Computed values

| Formula | Space group | System | Theory | Remark | Calculated Eg [eV] | expt. |
|---|---|---|---|---|---|---|
| cubic AlN | F-43m | - | GW (G0W0@PBE) | - | 4.7 | band gap 5.34 eV (zincblende) |
| rhombohedral CaGa2PbO6 | R-3 | at a pressure of 3 GPa | HSE | - | 3.8 | - |
| anti-K2NiF4-type Sr4P2O | - | ε_biax = +1.5% in the (001) plane | HSE06@PBE | - | 2.0 | - |
| NaInI2O6 | Pc | -1.5% biaxial strain in the (001) plane | HSE06@PBE | - | 1.6 | - |
| monoclinic Cd3HgZnS5 | Cm | - | r²SCAN | - | 1.2 | - |
| tetragonal Hf4CN2 | I-4m2 | -1.5% axial strain in the [110] direction | r²SCAN | - | 0.0 | - |
| tetragonal Na2HgO2 | I4/mmm | [100]–[001] shear strain: +1.2% | HSE06@PBE | - | 3.2 | - |
| WMo3N4 | P2/m | -1.2% biaxial strain in the (010) plane | GGA-PBEsol | - | 0.0 | - |
| trigonal YScInN3 | P3m1 | - | GW (G0W0@PBE) | - | 2.0 | - |
| stishovite (SiO2) | P42/mnm | - | GW (G0W0@PBE) | - | 7.8 | optical gap 8.75 eV (single crystal, 290 K, optical absorption threshold) |
| trigonal CdZnS2 | P3m1 | - | HSE06@PBE | - | 2.4 | - |
| monoclinic W4SeS7 | Cm | - | HSE06@PBE | - | 1.3 | - |
| monoclinic Bi2FeAlO6 | C2/m | - | DFT-LDA | - | 0.0 | - |
| monoclinic YScO3 | P2/m | - | HSEsol | - | 5.1 | YScO3 (amorphous): band gap 6.0 eV (film) |
| stannite Cu2HgGeS4 | - | +0.75% axial strain in the [110] direction | GGA-PBE | doubtful: the gap is so narrow that the bands may be crossed or inverted | 0.1 | unstrained Cu2HgGeS4 (high-temperature orthorhombic, Pmn21): band gap 1.6 eV |
| monoclinic Ge4SSe7 | C2 | ε_biax = +0.5% in the (010) plane | r2SCAN+D3(BJ) | - | 2.1 | - |